CuCs2SbF6 (P4/mmm) was studied in GGA-PBEsol, where its atomic volume equals 19.3 A^3/atom. CdSn3O4 (P4mm) was studied in LDA (remark: doubtful: it includes the strain energy of another functional's geometry), where its heat of formation equals -1.17 eV atom⁻¹. PbInSi (P6_3/mmc) (at 0.5 GPa) was studied in GGA-PBE, where its atomic volume equals 25.0 A^3/atom. Al2RhRu3Ti2 (P4/mmm) (-1% biaxial strain in the (001) plane) was studied in GGA-PBEsol, where its density of states within about 0.2 eV of the Fermi energy equals 0.331 states/eV per atom, its E(ε) − E(0) equals 4.372 meV/atom and its average in-plane normal stress (+ tensile, − compressive) equals -4.492 GPa. trigonal Se (P3_221) (-0.8% biaxial strain in the (0001) plane) was studied in PBE+D3(BJ), where its atomic volume equals 24.1 A^3/atom. Experimentally, unstrained Se (P3121) has a volume of 26.10 Å³/atom (diffraction). BiSb3Te6 (Cm) was studied in MACE-MPA-0+D3(BJ) (machine-learned potential), where its heat of formation equals -0.17 eV atom⁻¹. InBiN2 (P4/mmm) was studied in LAK, where its atomic volume equals 15.4 A^3/atom. Within GGA-PBE, In3Cr5Ge (P-3c1) is found to have a cell parameter a of 8.188 Å and a c-axis lattice parameter of 5.341 Å. Within LDA, Ga4Te2SeS (P3m1) (remark: doubtful: the gap is so narrow that the bands may be inverted) is found to have a harmonic mean of the directional hole effective masses of 0.200 mₑ. Ge2Si (Imm2) (at 2 GPa) was studied in LDA (remark: without LO-TO splitting), where its highest-frequency Γ mode without LO–TO splitting equals 421 cm-1. Within GGA-PBEsol, AlIn4P3Sb2 (R3m) is found to have a heat of formation of -0.11 eV atom⁻¹. Within GGA-PBEsol, NiSe (P4_2/mmc) is found to have a density of states within about 0.2 eV of the Fermi energy of 0.404 states/eV per atom and an average Fermi velocity of 2.490 10⁵ m/s. Mn6O (P-31m) (+1.5% uniaxial strain along [0001]) was studied in GGA-PBEsol, where its average Poisson strain equals -0.563 %. Within GFN1-xTB (tight binding), In5GaN6 (P3m1) (+1.2% uniaxial strain along [0001]) is found to have an E(ε) − E(0) of 0.798 meV/atom and a longitudinal stress in uniaxial tension (+) or compression (−) of 1.306 GPa. CuPt-ordered Ga2SbAs (R3m) was studied in PBE+D3(BJ), where its atomic volume equals 26.1 A^3/atom. GaInS2 (P-6m2) was studied in vdW-DF-cx (remark: without LO-TO splitting), where its highest-frequency Γ mode without LO–TO splitting equals 341 cm-1.